We ran hybrid DFT (HSE06) on Al2Si2O7 in #162 and found that its calculated band gap is 7.8 eV. We ran r2SCAN+rVV10 on Mg5Al4Pb3C4 in #166 (spin-paired calculation) and found that its enthalpy of formation is -0.1 eV/atom. When Cs2UO2Br4 in #12 is calculated with DFT (r2SCAN), the calculated band gap is 2.0 eV. When rock-salt CsH in Fm-3m is calculated with r2SCAN+rVV10, the mean atomic volume is 31 A^3/atom. In experiments on CsH (Fm-3m), the volume is 32.40 Å³/atom (diffraction). When K2TiO3 in #63 is calculated with an independent-particle absorption spectrum (r2SCAN, shifted to HSE06's gap), the photon energy at α = 1 × 10⁴ cm⁻¹ is 5.23 eV, the IPA optical dielectric constant is 3.18, the Abbe number is 36.3, the difference in optical absorption threshold between polarizations is 0.92 eV, the absorption coefficient at 240 nm is 0.00 per μm and the calculated absorption onset offset E_onset − Eg is 0.03 eV. When Si2TeO7 in #2 is calculated with r2SCAN+rVV10, the enthalpy of formation is -2.2 eV/atom. We ran HSE06, on the structure from r2SCAN on K2NaAlF6 in #225 and found that its high-frequency dielectric constant (HSE06) is 1.91. When delafossite CuGaO2 in #166 is calculated with DFT (r2SCAN), the net magnetic moment μ is 0.0 μB per atom. We ran DFT-PBE on CaOsBeH6 in #160 and found that its D_calc is 4.88 g/cm³, its formation energy with respect to competing phases is 94 meV atom⁻¹ and its cohesive energy is 3.32 eV/atom. When Ni2GeP5 in #12 is calculated with DFT (r2SCAN), the net magnetic moment μ is 0.0 μB per atom. When K3AuS3 in P42/mnm is calculated with r2SCAN+rVV10, the mean atomic volume is 29 A^3/atom. We ran r2SCAN+rVV10 on Hg2(CN)Cl in P4/nmm and found that its D_calc is 5.62 g/cm³ and its cohesive energy is 2.92 eV/atom. We ran DFT (r2SCAN) on Na3Ba5Pt in #107 and found that its net magnetic moment μ is 0.0 μB per atom. When TlTaBr5Cl3 in #1 is calculated with r2SCAN+rVV10, the formation energy with respect to competing phases is 30 meV atom⁻¹. We ran DFT (r2SCAN) on NaLiO2 in P63/mmc and found that its optical permittivity ε_opt is 2.53, its lowest optical phonon frequency at Γ is 102 cm⁻¹ and its ω_max(Γ) with LO–TO splitting is 874 cm⁻¹. When Ca2Cu2P2H in #187 is calculated with linear response in PBEsol, the total EPC strength is 0.28. We ran DFT-PBE on Nb5Pt3 in C2 and found that its enthalpy of formation is -0.5 eV/atom. When Ba3N2H4 in #166 is calculated with r2SCAN+rVV10, the enthalpy of formation is -0.7 eV/atom. When K3SbO3 in #160 is calculated with r2SCAN+rVV10, the enthalpy of formation is -1.6 eV/atom. We ran PBEsol, quasi-harmonic to first order on ScRu2Al in #225 and found that its αL (directional mean, 300 K, PBEsol) is 9.3 ppm/K, its linear thermal expansivity α averaged from 300 K to 1000 K using the PBEsol functional is 10.1 ppm/K, its Grüneisen γ (PBEsol, 300 K) is 1.85 and its thermal pressure coefficient αK_T at 300 K (PBEsol) is 4.99 MPa/K. When LiGaPo2 in Pna21 is calculated with r2SCAN+rVV10, the enthalpy of formation is -0.5 eV/atom. When NdAl2Ge2 in #164 is calculated with DFT (r2SCAN), the enthalpy of formation is -0.5 eV/atom. When LiBeSb in F-43m is calculated with DFT (r2SCAN), the mean atomic volume is 17 A^3/atom. In the lab, LiBeSb (P63mc) shows a volume of 16.78 Å³/atom (diffraction). When LiYCSe in #12 is calculated with r2SCAN+rVV10, the enthalpy of formation is -1.2 eV/atom. When SrCaAs2O7 in #5 (start: r²SCAN) is calculated with G₀W₀@r2SCAN, the smallest vertical quasi-particle gap at the G₀W₀ level with an r²SCAN reference is 6.93 eV and the offset of the smallest direct gap above the band gap in G0W0 starting from r2SCAN is 0.06 eV. When Pr3Ga5O12 in #26 is calculated with DFT (r2SCAN), the mean atomic volume is 11 A^3/atom. When RbAuTe in Cmcm is calculated with r2SCAN+rVV10, the net magnetic moment μ is 0.0 μB per atom. When SrNi2Ge2 in I4/mmm is calculated with DFT (r2SCAN), the integrated solar absorptance A_sol of an optically flat surface is 45 %, the localised surface plasmon Q factor (−ε1/ε2) for 532 nm light is 0.00, the optical reflectance for 532 nm light is 44 %, the light transmittance τv of a layer of thickness 10 nm under daylight illumination is 36 % and the 532 nm reflectivity contrast between light polarizations is 7 points. When Sr3NbSb3O in #62 is calculated with hybrid DFT (HSE06), the calculated lowest direct bandgap is 1.29 eV. We ran Boltzmann equation in PET-MAD, on a structure that the potential relaxed and DFT didn't on BaZrTe3 in Pnma (temperature: 300) and found that its orientationally averaged κph at T = 300 K from the BTE with MLIP force constants is 0.96 W/mK, its maximum directional lattice thermal conductivity κ_lat at T = 300 K (BTE with MLIP force constants) is 1.12 W/mK, its κL along the lowest-κ direction at 300 K (MLIP, BTE) is 0.79 W/mK, its κL anisotropy (max/min) at 300 K from the phonon BTE with an ML potential is 1.42, its directionally averaged lattice thermal conductivity κL of the isotopically pure crystal at 300 K from the phonon BTE with an ML potential is 0.96 W/mK and its MLIP-predicted mean relative line width of the phonon modes at 300 K from the Peierls-Boltzmann equation is 4.7 %. When K2LaAu2Se2 in R-3m is calculated with DFT (r2SCAN), the DOS(EF) is 0.065 per eV per atom. We ran DFT (r2SCAN) on ScTe in Fm-3m and found that its mean atomic volume is 25 A^3/atom. As measured, ScTe (P63/mmc) has a volume of 24.71 Å³/atom (293 K, diffraction).